Formula	Symmetry	Case	Functional	Remark	Result	measured
AlSc₂N₃	No. 164	under biaxial strain of +2.4% in the (0001) plane	GGA-PBEsol	-	lowest optical phonon at the zone centre (negative if imaginary) 178.3 cm⁻¹; mean lattice thermal conductivity at 300 K 15.20 W/(m K); lattice thermal conductivity along the c axis at 300 K 15.76 W/(m K); mean lattice thermal conductivity at 300 K with a single isotope of each element 15.20 W/(m K)	-
bismuth sulfide bromide	No. 156	-	SG4	-	theoretical smallest direct gap 1.732 eV	BiSBr (Pnma): smallest direct gap = 2.03 eV (film, photothermal deflection spectroscopy)
Cu₅Pd	No. 189	at the lattice parameters of PdZn₅	HSE03	-	density of states within about 0.2 eV of the Fermi level 0.276 states/eV per atom	-
MnCd3Se4	P-42m	on the lattice of MnHg3Se4	N12	-	net magnetic moment 0.00 μB/atom	-
YSCl	No. 59	-	HSE06+D3	-	theoretical band gap 3.96 eV	-
AlIn₂P₂Sb	No. 156	-	GGA-PBEsol	-	formation energy -0.20 eV/atom	-
AlGa₄In₂N₇	No. 44	-	HSE06	-	theoretical smallest direct gap 1.938 eV	-
ordered BaMg₀.₅Cd₁.₅Ge₂	No. 21	under biaxial strain of +1% in the (001) plane	HSE06	-	theoretical band gap 0.00 eV	-
Ni₄PdCo	No. 65	under biaxial strain of +2.25% in the (001) plane	HISS	doubtful: the cell isn't fully relaxed	volume 13.2 Å³/atom	-
ordered Sc₀.₅In₀.₂₅Ga₀.₂₅N	No. 160	+0.8% axial strain in the [0001] direction	GGA-PBEsol	-	lattice constant a 3.157 Å; lattice constant c 30.87 Å; density 6.179 g/cm³; mean distance to the nearest neighbour 2.211 Å; shortest distance from N to its first shell of neighbours 2.170 Å; longest distance from N to its first shell of neighbours 2.308 Å	-
NiSrF₆	No. 166	under biaxial strain of -4.5% in the (112̄0) plane	GGA-PBEsol	-	mean in-plane stress, positive in tension -7.193 GPa	-
AlN	Fm-3m	-	GGA-PBEsol	-	theoretical smallest direct gap 5.653 eV	AlN (F-43m): smallest direct gap = 5.93 eV (film, spectroscopic ellipsometry)
MgBaSbF	No. 129	-	r²SCAN	-	formation energy -2.21 eV/atom	-
nickel monogermanide	No. 129	under biaxial strain of -4.5% in the (110) plane	HSE06	without LO-TO splitting	highest zone-center phonon frequency 358 cm-1	-
ordered Sc₃ZnAl₁.₅In₀.₅	No. 107	-	GGA-PBEsol	-	longitudinal speed of sound in a polycrystal 5.733 km/s; transverse speed of sound in a polycrystal 3.252 km/s; elastic Debye temperature 403.4 K	-
CoInSn4	P4/mmm	-	HSE06	doubtful: it includes the strain energy of another functional's geometry	formation energy 0.20 eV/atom	-